Formula  Space group  Case  Functional  Remark  Result  measured
arsenopyrite iron sulfarsenide  -  -4.5% (100) biaxial strain  DFT (LDA)  doubtful  mean atomic volume 12.8 Å³/atom  unstrained FeAsS (P21/c): volume = 14.62 Å³/atom (diffraction)
Mg6MnO8  Fm-3m  -  DFT (PBEsol)  doubtful: it includes the strain energy of another functional's geometry  E_f -2.64 eV per atom  -
TiBr3  -  sheet, +1.5% uniaxial strain along a shortest lattice vector, other dimensions held  DFT (PBEsol)  -  magnetization M 0.25 μB/atom  -
Ta6RhPt  P4/mmm  -  DFT (PBEsol)  -  density of states within about 0.2 eV of the Fermi energy 0.824 states/eV per atom  -